DFT results

With vdW-DF2, we obtain for MnSn2 [I4/mcm] a spin magnetic moment μ$_S$ on the manganese atom of 3.22 μ_B. In experiments on MnSn2 (I4/mcm), the ordered moment is 2.3 μB (tetragonal, for Mn, neutron diffraction).
With DFT (PBE), we obtain for chromous orthosilicate [Fddd, orthorhombic] a formation energy of -1.94 eV per atom.
With rev-vdW-DF2, we obtain for pyrite-type nickel disulphide [Pa$\bar{3}$, cubic] a G$_{iso}$ of 48.8 GPa, an effective isotropic Young modulus Y of 127 GPa, an isotropic Poisson ratio ν of 0.296, an elastic stiffness c11 of 156 GPa, an elastic stiffness c12 of 77.0 GPa and an elastic stiffness c13 of 77.0 GPa.
Calculations on CeNaP$_2$Se$_6$ [P2$_1$/c, monoclinic] (cell and ions relaxed in r2SCAN+rVV10) with PBE0 yield a calculated VBM–CBM gap of 3.60 eV.
Calculations on Pb4(BO3)2(SO4) [P21/c] (on the r2SCAN structure) with r2SCAN with independent particles and HSE06's gap, where absorption reaches 1 per μm (remark: by direct transitions alone, 0.30 eV above the indirect gap) yield a calculated optical bandgap (E$_g$^opt) of 4.51 eV. As measured, it has a band gap of 4.03 eV (monoclinic).
With BEEF-vdW, we obtain for Tl2Hg3Te4 [C2/c] a lattice parameter a of 13.508 Å, a lattice constant b of 7.515 Å, a lattice parameter c of 14.922 Å and a unit cell parameter beta of 117.37 degrees.
Calculations on Cu$_2$BaGeS$_4$ [P3$_1$21, trigonal] with HSEsol yield a formation energy of -1.00 eV per atom.
Calculations on thallium arsenic selenide [R3m, rhombohedral] with OFR2 yield an incompressibility of 23 GPa.
With vdW-DF3-opt2, we obtain for holmium manganite [P6$_3$cm, hexagonal] a G$_{iso}$ of 74.1 GPa, an effective isotropic Young modulus Y of 193 GPa, an isotropic Poisson ratio ν of 0.306, an elastic stiffness c11 of 225 GPa, an elastic stiffness c12 of 111 GPa and an elastic stiffness c13 of 131 GPa.
Calculations on calcite-type manganese(II) carbonate with r2SCAN+D3 (remark: D3 may have made this false) yield a spin magnetic moment μ$_S$ on the manganese atom of 4.25 μ_B. Experimentally, it has an ordered moment of 5 μB (calcite, for Mn).
Calculations on rock-salt RbI [Fm-3m] with DFT-LDA yield a lattice parameter a of 7.105 Å. In the lab, RbI (Fm-3m) shows a = 7.34 Å (298 K).
With optB86b-vdW, we obtain for potassium hexaboride [Pm$\bar{3}$m, cubic] a formation energy of -0.06 eV per atom.
Calculations on orthorhombic strontium hafnium oxide [Pnma, orthorhombic] with DFT (PBEsol) yield an average volume per atom of 13.5 Å³ per atom.
With r2SCAN+D4, we obtain for thallium bismuth disulfide [R$\bar{3}$m, rhombohedral] a lattice parameter a of 4.108 Å and a lattice parameter c of 22.288 Å. In the lab, it shows a = 4.104, c = 21.93 Å (X-ray diffraction).
Calculations on ytterbium monotelluride [Fm$\bar{3}$m, cubic] with revTPSS (remark: the same as without the splitting, since it is a metal in revTPSS) yield a NAC-corrected ω$_{max}$ at Γ of 128 cm-1. In the lab, YbTe (Fm-3m) shows a zone-centre LO phonon of 145 cm⁻¹ (IR).
With PBE+U, we obtain for Sr2Co2O5 [Ima2] a lattice parameter a of 16.115 Å, a lattice constant b of 5.567 Å and a lattice parameter c of 5.441 Å. Experiment gives it a = 5.47, b = 5.574, c = 15.745 Å (brownmillerite, on the paper's own axes).